Computed values

Na3SbTe3 (R3m) | MACE-MPA-0 (machine-learned potential) (remark: doubtful: it relaxed to a cell whose proportions differ from the given one's by over 8%) | volume: 35.8 Å³ per atom
In4N3As (P3m1) | PBEsol | volume: 18.1 Å³ per atom
Y₃BiS₄Se₂ (Pm) | r²SCAN+D3(BJ) | volume: 26.6 Å³ per atom
Tl2In3Cl2Br3 (Cm) | PBEsol | volume: 33.2 Å³ per atom
MgSe₂ (R3̄m) | AM05 | volume: 24.8 Å³ per atom
NiAs-type PtSn (P6₃/mmc) | HISS | volume: 19.9 Å³ per atom; vs measured: volume = 19.81 Å³/atom (diffraction)
Ag3Bi (Pmmn) | r2SCAN | volume: 20.6 Å³ per atom
NbPd₂Al (P4/mmm), at 6 GPa | HSE06 | volume: 14.6 Å³ per atom